Simulation summary

fcc gold by EAM (force field) -> volume 17.0 A^3/atom [experiment: volume 16.96 Å³/atom (diffraction)]